First-principles data

[PBEsol] tetragonal ScMnCo4Sn2 (I41/amd, no. 141): bulk modulus = 173 GPa
[r²SCAN+D4] PtSeS (R3m): net magnetic moment = 0.0 μB per atom
[PBEsol] hexagonal Ni3Ge2 (P-6m2, no. 187): net magnetic moment = 0.0 μB per atom
[r2SCAN] hexagonal Ir2B(0001) slab (P63/mmc, no. 194): work function = 5.2 eV
[r2SCAN] orthorhombic NdCrBeB3 (Cmmm, no. 65): formation energy = -0.4 eV per atom
[HSE06] rhombohedral Sn5Se4S (R3m, no. 160): calculated band gap = 0.2 eV
[AMSET (on HSE06's bands)] orthorhombic KZnInAs2 (Pnma, no. 62), wavelength: 850, thickness: 1500, diameter: 30, bias: 3, gap: HSE06, bands: hse06: mobility of electrons in the photodiode = 1132.3 cm²/(V s), mobility of holes in the photodiode = 110.7 cm²/(V s)
[HSE06+D3] tetragonal TlAlTe2 (I-42d, no. 122) (remark: without LO-TO splitting): highest zone-center phonon frequency = 350 cm⁻¹
[HSE06] triclinic PbLaSn2SiP3S12 (P1, no. 1): calculated band gap = 2.7 eV
[PBEsol] orthorhombic Ti3O4F (Cmcm, no. 63): volume = 12 Å³ per atom
[r²SCAN+rVV10] monoclinic InSb2SeS3Cl (P2/m, no. 10): volume = 23 Å³ per atom
[DD-r²SCANH with spin-orbit coupling] orthorhombic BeAl2Se4 (Pmn21, no. 31): calculated band gap = 4.0 eV
[r2SCAN] hexagonal Fe2Mo3O8 (P63mc, no. 186): net magnetic moment = 0.0 μB per atom
[HSE06, on the structure from r²SCAN, of the electrons alone, at long wavelengths] Gd2Ti2O7 pyrochlore: birefringence = 0.000, refractive index = 2.233 [measured: Gd2Ti2O7 (Fd-3m): refractive index = 2.34 (film, approximate)]
[r2SCAN] hexagonal CrSi2: lattice thermal conductivity along a at 300 K by the Boltzmann equation in r2SCAN = 25.29 W/(m K), lattice thermal conductivity along b at 300 K by the Boltzmann equation in r2SCAN = 25.29 W/(m K), lattice thermal conductivity along c at 300 K by the Boltzmann equation in r2SCAN = 34.37 W/(m K), free path beyond which half of the heat is carried at 300 K by the Boltzmann equation in r2SCAN = 39.1 nm, mean lattice thermal conductivity with one isotope of each element at 300 K by the Boltzmann equation in r2SCAN = 30.42 W/(m K), share of the heat-carrying phonons' scattering that is by four-phonon collisions at 300 K by the Boltzmann equation in r2SCAN = 4.7 % [measured: thermal conductivity = 10.5 W/(m K) (single crystal, in the basal plane, 300 K, less the electrons' part), thermal conductivity = 14.5 W/(m K) (single crystal, along c, 300 K, less the electrons' part)]
[r2SCAN] orthorhombic CaGeN2(010) slab (Pna21, no. 33): surface energy = 1.4 J/m²